DFT results

Compound; Symmetry; Case; Method; Remark; Result; observed
ruthenia (RuO₂); P4₂/mnm; (001) plane strained biaxially by -2.25%; HISS; without LO-TO splitting; ω_max(Γ) 855 1/cm; unstrained RuO2 (rutile, P42/mnm): highest zone-centre phonon = 715 cm⁻¹ (B2g, highest of Raman-active modes only, Raman scattering)
AlLaAgIn; F4̄3m; -; PBEsol; -; "isotropic shear modulus μ (Hill approximation) 4.85 GPa; VRH Young's modulus 14.22 GPa; elastic tensor component C11 81.83 GPa; elastic tensor component C12 61.70 GPa; elastic tensor component C44 2.83 GPa; polycrystalline Poisson's ratio ν (Hill average) 0.465"; -
YNiO3; R-3c; on the lattice of LaNiO3; PBEsol+U; -; "DOS within ~0.2 eV of EF 0.136 states/eV per atom; spin polarization near EF 100 %; highest spin magnetic moment among all atomic sites 1.208 μB"; unstrained YNiO3 (monoclinic perovskite, P21/c): ordered moment = 0.7 μB (for Ni, Ni4+ site of charge-disproportionated structure)
Zr2TiC3; Immm; -; PET-MAD-S 1.6 (machine-learned potential); -; average volume per atom 12.2 Å³/atom; -
BaPdTe₂O₆; C2/c; -; r2SCAN; -; "density 5.360 g/cc; mean nearest-neighbour (NN) spacing 1.975 angstrom; lattice constant b 5.357 angstrom; conventional-cell β 91.11 degrees; mean distance between the tellurium site and the 3 closest atoms 1.886 angstrom"; -
SrSnS₃; R3̄c; -; r²SCANh+SOC; -; average volume per atom 24.0 Å³/atom; -
Zr2RuIn; P4/mmm; at 16 GPa; WC; -; calculated band gap Eg 0.00 eV; -
MgPSe; Pmn2₁; -; LDA; doubtful: it includes the strain energy of another functional's geometry; E_f -0.45 eV per atom; -
L12 FePd3; Pm-3m; at 10 GPa; rev-vdW-DF2; without LO-TO splitting; ω_max(Γ) 244 1/cm; -
HfSnTe₃S; P1̄; -; HSE06+D3(BJ); doubtful: it includes the strain energy of another functional's geometry; E_f -0.65 eV per atom; -
iridium (Ir); I4/mmm; -; AM05; -; "DOS within ~0.2 eV of EF 1.215 states/eV per atom; Fermi-surface average of vF 6.408 10⁵ m/s"; -
ScRhZn₂Cd₂; Imm2; -; AM05; doubtful: the cell and its end members may not have kept one structure; E_mix (ref. ScRhZn₄ and ScRhCd₄, both F4̄3m) 49.12 meV per atom; -
YGaSe₂; R3̄m; -; HSE06; -; "lattice parameter a 4.112 angstrom; c lattice constant 21.82 angstrom; density 4.934 g/cc; mean nearest-neighbour (NN) spacing 2.932 angstrom"; -
AgInI₄; I4̄; at 3 gigapascals; r2SCAN; -; calculated band gap Eg 1.99 eV; -
dinickel orthosilicate spinel; -; -; r²SCAN+rVV10; -; average volume per atom 9.2 Å³/atom; volume = 9.30 Å³/atom (293 K, diffraction)
YAgSe₂; P3m1; -; r2SCAN; -; average volume per atom 26.4 Å³/atom; -
LiICl₂; P6₃/mmc; -; HSE06; without LO-TO splitting; ω_max(Γ) 300 1/cm; -
TaRhCu₂; I4̄m2; -; PBEsol+DMFT; -; "largest persistent d-electron local moment in the paramagnet 0.037 μB; highest instantaneous on-site magnetic moment of the d electrons 1.199 μB; m*/m_band 1.016"; -
L12 FePt3; Pm-3m; -1.6% biaxial strain in the (001) plane; r²SCAN+SOC; not the ground state; "DOS within ~0.2 eV of EF 0.743 states/eV per atom; highest spin magnetic moment among all atomic sites 3.483 μB; maximum absolute site-resolved orbital moment m_orb 0.075 μB"; unstrained FePt3 (Pm-3m): ordered moment = 3.3 μB (for Fe)
Cd₂Sn₂P₃Sb; C2; (010) plane strained biaxially by +1.5%; PET-OMat-S (machine-learned potential); -; wavenumber of the lowest-lying optical phonon at the Brillouin zone centre (negative if imaginary) 46.33 1/cm; -
MgZn5S4Te2; P3m1; -; PET-MAD-S 1.6 (machine-learned potential); -; "elastic tensor component C44 17.98 GPa; polycrystalline Poisson's ratio ν (Hill average) 0.313; longitudinal wave velocity of the polycrystalline aggregate 4.600 km s⁻¹; transverse elastic wave velocity in the polycrystal 2.400 km s⁻¹; ΘD (elastic) 281.1 K"; -
elemental silicon (Si); C2/m; (001) plane strained biaxially by +3%; B3LYP; -; calculated band gap Eg 1.22 eV; unstrained Si (diamond structure, Fd-3m): band gap = 1.1 eV (0 K)
CaB2SiO6; R-3; -; r2SCAN; without LO-TO splitting; ω_max(Γ) 1266 1/cm; -
Y₃PtAl₃Si₂; P6̄2m; -; PBEsol; -; intrinsic resistivity at 300 K 50.7 μΩ-cm; -